Calculated properties

Task: estimate the HSE06+D3(BJ) result for C4H10O (P1) (remark: doubtful: the cell isn't fully relaxed).
Answer: atomic volume 8 Å^3/atom
Experimentally, C4H10O (P1) has a volume of 7.99 Å³/atom (110 K, diffraction).